Computed values

SnZnO2 [Pm, no. 6], pressurized to 4 GPa by HSE06 (remark: doubtful: the step to a band edge, which was taken from another method's bands, may not hold here) → calculated E_gap 0.27 eV
cubic BaZrO3 [Pm-3m], -2.4% uniaxial strain along [110] by rigid-ion Morse (force field) → volume 14.6 Å3/atom; vs experiment: unstrained BaZrO3 (Pm-3m): volume 14.73 Å³/atom (diffraction)
CoNiSi4 [R-3m], +1.5% uniaxial strain along [0001] by PET-OMat-S (machine-learned potential) → strain energy per atom 1.418 meV atom⁻¹, σ (uniaxial, tension positive) 2.262 GPa
Al [Fm-3m], at 8 GPa by AM05 → electronic DOS in a window of about ±0.2 eV centered on the Fermi energy 0.365 states/eV per atom, mean Fermi speed 14.58 10⁵ m/s, free-carrier plasma energy averaged over all directions 12.29 eV, mean ρ_0 × λ over crystal directions 5.183 10⁻¹⁶ Ω m²; vs experiment: Al (Fm-3m) at ambient pressure: plasma energy 15.2 eV (from fit of measured dielectric function to free-electron model, optical), product of resistivity and mean free path 7.6 10⁻¹⁶ Ω m² (single crystal, by Fuchs' model, residual resistivity against thickness)
ditantalum pentoxide [Cmmm, no. 65] by HSE06@PBE → calculated min. direct gap 4.560 eV; vs experiment: Ta2O5 (Amm2): band gap 4.0 eV (powder, diffuse reflectance)
Cs2MnTe2 [Ibam], -3% uniaxial strain along [010] by PBEsol → net spin moment 1.00 Bohr magnetons per atom
hafnium germanate [Cmmm, no. 65], biaxially strained by -1.6% in the (010) plane by PBEsol → calculated E_gap 1.80 eV
Ru3Pt [Pm-3m, no. 221] by LDA → volume 13.5 Å3/atom